Crystal  Symmetry  System  Method  Remark  Result  expt.
PbSi  I-4m2  on the lattice of PbGa  DFT-PBE  -  nearest-neighbor distance averaged over all atoms 2.985 Å; avg. NN distance at the Si site (6 neighbors) 3.068 Å  -
copper tin molybdenum selenide Cu<sub>2</sub>SnMoSe<sub>6</sub>  R3, no. 146  -  DFT-PBE  -  density 5.902 g/cm3; nearest-neighbor distance averaged over all atoms 2.426 Å; unit-cell parameter a 6.617 Å; lattice parameter c 18.16 Å; avg. 1NN shell distance (Se site) 2.428 Å  -
ordered SnHf<sub>0.5</sub>Zr<sub>0.5</sub>O<sub>3</sub>  P4mm, no. 99  -  DFT-PBEsol  -  volume 14.1 Å³ per atom  -
ordered Hf<sub>0.75</sub>Zr<sub>0.25</sub>N  Pm-3m, no. 221  -  PET-OMat-S (machine-learned potential)  -  bulk modulus K 252 GPa  -
R-Nb<sub>2</sub>O<sub>5</sub>  -  -  DFT-PBE  doubtful: it includes the strain energy of another functional's geometry  relative total energy (C2/c phase taken as zero) -15.12 meV/atom  -
SnTeO<sub>4</sub>  Cmmm, no. 65  -  MACE-MPA-0+D3(BJ) (machine-learned potential)  -  ΔH<sub>f</sub> -1.47 eV atom⁻¹  -
epsilon-TaN  P-62m, no. 189  -  PET-OMat-S (machine-learned potential)  -  bulk modulus K 308 GPa  bulk modulus 288 GPa (powder, synchrotron X-ray diffraction in a diamond anvil cell)
yttrium scandium indium nitride YSc<sub>3</sub>InN<sub>5</sub>  Cm, no. 8  under biaxial strain of -0.5% in the (010) plane  DFT-PBEsol  -  conduction-band effective mass 0.38 mₑ  -
PtTa<sub>2</sub>S<sub>4</sub>Se<sub>2</sub>  -  ultrathin sheet  SevenNet-l3i5 (machine-learned potential)  -  ΔH<sub>f</sub> -0.79 eV atom⁻¹  -
Y<sub>4</sub>Sb<sub>2</sub>Se<sub>3</sub>  P-43m, no. 215  at the lattice parameters of Y<sub>4</sub>Sb<sub>2</sub>Te<sub>3</sub>  DFT-PBE  -  harmonic average of the effective mass of holes over crystal directions 0.211 mₑ  -
ordered Sn<sub>0.5</sub>Ge<sub>0.5</sub>S  P4/mmm, no. 123  -  DFT-PBE  -  volume 22.9 Å³ per atom  -
potassium magnesium antimonide KMgSb  P4/nmm, no. 129  under biaxial strain of -3% in the (001) plane  rSCAN  -  volume 30.8 Å³ per atom  unstrained KMgSb (P4/nmm): volume 31.65 Å³/atom (diffraction)
wurtzite ZnS  P63mc  +1.5% uniaxial strain along [0001]  DFT-PBEsol  -  lowest optical phonon frequency at Γ (imaginary shown as negative) 72.67 cm-1  -
PbSi<sub>2</sub>C<sub>3</sub>  P3m1, no. 156  -  DFT (r2SCAN)  -  computed band gap 0.68 eV  -
Sb<sub>2</sub>Se<sub>2</sub>Te  -  ultrathin sheet, isotropic in-plane strain of +4.5%  DFT-PBEsol  -  strain energy 28.47 meV/atom; mean in-plane stress (σ<sub>xx</sub> + σ<sub>yy</sub>)/2 (negative in compression) 3.386 N/m  -
ordered Mg<sub>0.5</sub>Cd<sub>0.25</sub>Zn<sub>0.25</sub>O  P3m1, no. 156  under biaxial strain of +2.4% in the (11-20) plane  PET-OMat-S (machine-learned potential)  -  volume 13.7 Å³ per atom  -
europium telluride EuTe  Fm-3m, no. 225  -  DFT-PBEsol  doubtful  DOS within ~0.2 eV of E<sub>F</sub> 0.731 states/eV per atom; spin polarization near E<sub>F</sub> 83.32 %  -
RuCo<sub>3</sub>Ge<sub>2</sub>Si<sub>2</sub>  Cm, no. 8  -  DFT (r2SCAN)  -  volume 13.0 Å³ per atom  -
eta2-AlCu  -  -  PET-OMat-S (machine-learned potential)  -  ΔH<sub>f</sub> -0.21 eV atom⁻¹  formation enthalpy -9.8 kcal/mol (298 K)
ordered Mg<sub>0.2</sub>Zn<sub>0.8</sub>O  Cm, no. 8  under biaxial strain of +2% in the (100) plane, other dimensions fixed  rigid-ion Morse (force field)  -  strain energy 9.039 meV/atom; half-trace of the in-plane stress tensor (compression negative) 5.890 GPa  -
SbCoO<sub>2</sub>S  Pmm2, no. 25  -  rev-vdW-DF2  not the ground state  density 5.596 g/cm3; nearest-neighbor distance averaged over all atoms 2.025 Å; unit-cell parameter a 3.549 Å; b-axis lattice constant 4.202 Å; lattice parameter c 4.871 Å; avg. NN distance at the Sb site (8 neighbors) 2.681 Å  -
HfNbO4  P21  -  TPSS  doubtful: it includes the strain energy of another functional's geometry  ΔH<sub>f</sub> -3.04 eV atom⁻¹  -
sodium indium fluoride NaInF<sub>4</sub>  R-3m, no. 166  -  DFT (LDA)  -  computed direct gap E<sub>g</sub>,dir 4.530 eV  -
lithium arsenide Li<sub>3</sub>As  P6<sub>3</sub>/mmc, no. 194  -  DFT-PBE  -  computed band gap 0.64 eV  -